Computed values

Formula  Space group  Case  measured  Functional  Remark  Maximum zone-center phonon frequency (no LO-TO splitting) [cm⁻¹]
Ga2TeSe  R3m  -2.4% biaxial strain in the (0001) plane  -  LDA  without LO-TO splitting  305
PbLa2TiO6  R-3  -  -  SevenNet-l3i5 (machine-learned potential)  without LO-TO splitting  616
L10 CuNi  -  -  -  GGA-PBE  without LO-TO splitting  274
ZnSe  P4/nmm  -  ZnSe (zinc blende, F-43m): highest zone-centre phonon 205 cm⁻¹ (powder, 300 K, Raman scattering)  PBE+D3(BJ)  without LO-TO splitting  244
ZnMg2O3  P-3m1  -1.6% uniaxial strain parallel to [0001]  -  GGA-PBEsol  without LO-TO splitting  615
RuIr  P4/mmm  -  -  GGA-PBEsol  without LO-TO splitting  183
Hf5ZrN6  P2/m  -  -  PET-MAD-S 1.6 (machine-learned potential)  without LO-TO splitting  516
WMgSr2Se6  I4/m  -  -  PET-OMAD-S (machine-learned potential)  without LO-TO splitting  292
CsCl-type CoBe  -  -  -  r²SCAN  without LO-TO splitting  548
rutile SnO2  -  +3% uniaxial strain parallel to [001]  unstrained SnO2 (rutile, P42/mnm): highest zone-centre phonon 779.2 cm⁻¹ (powder, Raman)  LDA  without LO-TO splitting  740
CdGeCS  Pmm2  on the lattice of ZnGeCS  -  GGA-PBEsol  without LO-TO splitting  821
Au6PdPt  P4/mmm  -  -  MACE-MPA-0 (machine-learned potential)  without LO-TO splitting  148